Compound	Space group	System	experiment	Functional	Remark	Result
ordered Hf0.5Zr0.5Cu	P4mm	-	-	PET-OMAD-S (machine-learned potential)	without LO-TO splitting	top zone-centre optical mode 203 cm^-1
TaSnSe2	P-6m2	-1.5% uniaxial strain along [1-100]	-	v2-sregTM	-	electronic density of states near the Fermi level (within about 0.2 eV) 0.402 states/eV per atom; mean magnitude of the group velocity on the Fermi surface 5.269 10⁵ m/s
Al2BP2As	P3m1	-	-	DFT (LDA)	-	theoretical bandgap energy 0.87 eV
CaYPd2	P4/mmm	-	-	hybrid DFT (HSE06)	-	incompressibility 61 GPa
CuCN	R3m	-	-	rVV10	without LO-TO splitting	top zone-centre optical mode 2141 cm^-1
Ag2HgGeTe2Se2	C2	-	-	mBJ	-	directionally averaged hole effective mass (harmonic mean) 1.247 m0
ordered Cs0.75Rb0.25Br	Cmmm	under uniaxial strain of +3% in the [001] direction	-	revTPSS	-	theoretical bandgap energy 4.74 eV
carbon dioxide	P42/mnm	6 GPa	-	TPSS	-	theoretical minimum direct energy gap 7.585 eV
Ti2IrAl3	R-3m	-	-	SevenNet-0 (machine-learned potential)	-	G_H 46.06 GPa; E_Hill 124.4 GPa; elastic stiffness coefficient c11 195.2 GPa; elastic stiffness coefficient c12 105.2 GPa; elastic stiffness coefficient c13 104.6 GPa; elastic stiffness coefficient c33 227.2 GPa
RaS2	C2/c	biaxial ε_∥ = +1.6%, (001) plane	-	hybrid DFT (HSE06)	without LO-TO splitting	top zone-centre optical mode 491 cm^-1
NaLaTe2	R-3m	-	-	optB88-vdW	-	incompressibility 34 GPa
Li5InO4	P2/m	-	-	DFT-PBEsol	-	incompressibility 101 GPa
wurtzite aluminium nitride	-	under uniaxial strain of -1% in the [0001] direction	unstrained AlN (P63mc): volume 10.43 Å³/atom (diffraction)	PET-OMat-S (machine-learned potential)	-	volume per atom 10.6 Å³ per atom
Sr4CdPbP2As2	Pm	-	-	DFT (LDA)	-	theoretical minimum direct energy gap 0.781 eV
ordered W0.5Mo0.5S2	P-6m2	biaxial ε_∥ = +4.5%, (0001) plane	unstrained W0.5Mo0.5S2 (alloy, P63/mmc): smallest direct gap 1.86 eV (300 K, A exciton transition energy, exciton binding not added)	HSE06+D3(BJ)	-	theoretical minimum direct energy gap 1.392 eV
MgZn2F6	P-31m	8 GPa	-	vdW-DF-cx	-	theoretical minimum direct energy gap 5.294 eV
BaIr2Sn2	I4/mmm	-	-	SevenNet-l3i5 (machine-learned potential)	-	volume per atom 25.0 Å³ per atom
Cd5Mn3Se4Te4	R3m	-	-	PBEsol+DMFT	not the ground state	maximum long-time d-shell magnetic moment in the paramagnetic phase 4.530 μ_B; largest instantaneous d-electron local moment 4.570 μ_B
HfTi2Ru3	P4/mmm	-	-	DFT (r2SCAN)	-	density 10.49 g cm⁻³; average nearest-neighbour interatomic distance 2.690 Å; a 3.124 Å; lattice constant c 9.367 Å; average of the 14 shortest interatomic distances from the Hf site 2.923 Å
Li2SiS3	Cc	-	-	DFT-PBEsol	-	frequency of the lowest Γ-point optical mode (negative values denote imaginary frequencies) 90.57 cm^-1; one-third of the trace of the high-frequency dielectric tensor 4.471; orientationally averaged refractive index in the long-wavelength limit 2.114
AgMnAlTe3	Cm	-	-	r2SCAN0	not the ground state	magnetization M 0.83 Bohr magnetons per atom
BaPbS2	Pm	-	-	DFT (r2SCAN)	-	directionally averaged hole effective mass (harmonic mean) 0.491 m0
SrAu2Cd	R-3m	-	-	DFT (LDA)	-	volume per atom 23.3 Å³ per atom
LaZn3	P63/mmc	-	-	optB88-vdW	-	formation energy from the elements -0.33 eV per atom